Simulation summary

crystal, space group, system, functional, remark, result, measured
tetragonal Ag1 Pd15 Sn4, P4/mmm, "neutral Pd vacancy (site 4 of 6), supercell size: 40 atoms", EV93, -, density of states within about 0.4 eV of the Fermi level 0.638 states/eV per atom, -
tetragonal Cr1 Mo1 Pt14, P4/mmm, -, DFT-PBEsol, -, density of states within about 0.4 eV of the Fermi level 1.104 states/eV per atom; spin polarisation near the Fermi level 15.37 %; largest spin moment on one atom 2.495 μB, -
Ir2Pt6GeSi7, Pm, "neutral Pt interstitial, 32-atom cell", DFT-r2SCAN, -, density of states within about 0.4 eV of the Fermi level 0.191 states/eV per atom, -
tetragonal Ga4 Pt1 Rh1, P4/mmm, "Ga-site Zn, 1 out of 16", DFT (LDA), -, density of states within about 0.4 eV of the Fermi level 0.438 states/eV per atom, -
orthorhombic Al1 Co1 La1, Pbcm, -, r2SCAN-L, -, density of states within about 0.4 eV of the Fermi level 0.760 states/eV per atom, -
tetragonal Ba1 Ga1 Ir2 Sn1, P4/nmm, "neutral Ir antisite on the Sn site, supercell size: 30 atoms", DFT-r2SCAN, -, density of states within about 0.4 eV of the Fermi level 0.505 states/eV per atom, -
L12 MnPt3, Pm-3m, -, DFT-HSE06, -, density of states within about 0.4 eV of the Fermi level 0.503 states/eV per atom; spin polarisation near the Fermi level 18.11 %; largest spin moment on one atom 4.307 μB, ordered moment = 3.6 μB (for Mn)
hexagonal Au1 Pt1(10-10) slab, P63/mmc, 7.3-Å-thick slab, DFT-r2SCAN, doubtful, density of states within about 0.4 eV of the Fermi level 0.798 states/eV per atom, -
CaLaCo4, F-43m, -, DFT-r2SCAN, -, density of states within about 0.4 eV of the Fermi level 0.994 states/eV per atom; spin polarisation near the Fermi level -69.04 %; largest spin moment on one atom 1.573 μB, -
Ta17NiB12, Amm2, -, DFT-PBEsol, -, density of states within about 0.4 eV of the Fermi level 0.368 states/eV per atom, -
orthorhombic Al6 Cu3 Ni2 Pt1, Fmm2, "Al-site Pb (next to 6 Al, 2 Cu, 4 Ni and 2 Pt), 1 out of 12", DFT-HSE06, -, density of states within about 0.4 eV of the Fermi level 0.183 states/eV per atom, -
monoclinic B4 Ti3, C2/m, -, optB88-vdW, -, density of states within about 0.4 eV of the Fermi level 0.431 states/eV per atom, -